C10H7ClN4 (P-1): calculated and measured properties

Volume
- calculated, r2SCAN+rVV10: 10.06 Å³/atom
- expt.: 10.65 Å³/atom (293 K, diffraction)
- expt.: 11.31 Å³/atom (293 K, diffraction)